Computed values

compound & space group & system & observed & method & remark & result \\
\hline
Ta7Si2N10 & P63/mmc & - & - & r2SCAN meta-GGA & the magnetic order is undecided & maximum local magnetic moment 0.08 μ_B; saturation magnetisation μ_0M_s 0.03 T; modulus of the electron spin polarization P(E$_{F}$) 59 % \\
Mn$_{4}$Pt$_{2}$Zn$_{2}$C & No. 123 & - & - & r2SCAN meta-GGA & - & volume 13.8 A^3/atom \\
Al$_{2}$S$_{3}$ & No. 122 & - & Al2S3 (P61): formation enthalpy -724 kJ/mol, or -1.501 eV/atom (single crystal, 298 K) & r2SCAN meta-GGA & - & E$_{f}$ -1.16 eV per atom \\
La$_{2}$Co$_{4}$Cu$_{5}$Ag & No. 47 & double counting: fixed, bands: pbesol, kelvin: 600 & - & PBEsol+DMFT at 600 K with a fixed double counting, paramagnetic & - & paramagnetic DMFT band gap 0.0 eV; DMFT mass enhancement 2.08; Sommerfeld coefficient γ per formula unit from DMFT 82.6 mJ/(mol K²); largest long-time local moment (z component, paramagnetic DMFT) 0.76 μ_B; maximum instantaneous local moment along a single axis (DMFT) 1.57 μ_B \\
U$_{3}$Si & No. 194 & - & U3Si (Pm-3m): volume 20.52 Å³/atom (diffraction) & r2SCAN meta-GGA & - & volume 19.1 A^3/atom \\
Bi$_{2}$IrSe$_{5}$ & No. 11 & - & - & r2SCAN+rVV10 & - & volume 25.6 A^3/atom \\
full-Heusler Fe$_{2}$VGa & - & - & - & r2SCAN meta-GGA & - & crystal density 7.93 g/cm3; cohesive energy 4.37 eV per atom; Fermi-level density of states 0.348 per eV per atom \\
Cu$_{3}$In$_{3}$Ga$_{2}$P$_{2}$S$_{6}$ & No. 121 & - & - & HSE06 hybrid DFT & - & computed band-gap energy 1.60 eV \\
RaAg$_{2}$Au$_{4}$ & No. 15 & - & - & r2SCAN meta-GGA & - & E$_{f}$ -0.34 eV per atom \\
TiTa$_{2}$AgZnSn$_{2}$Ge & No. 75 & - & - & r2SCAN meta-GGA & - & maximum local magnetic moment 0.96 μ_B; saturation magnetisation μ_0M_s 0.02 T; modulus of the electron spin polarization P(E$_{F}$) 7 % \\
beta-Ag$_{3}$VO$_{4}$ & - & - & - & r2SCAN meta-GGA & - & high-frequency dielectric constant ε$_{∞}$ (r2SCAN) 5.05 \\
CrMn$_{4}$B$_{3}$ & No. 140 & - & - & r2SCAN meta-GGA & - & modulus of elasticity in shear 155 GPa; Young modulus 370 GPa \\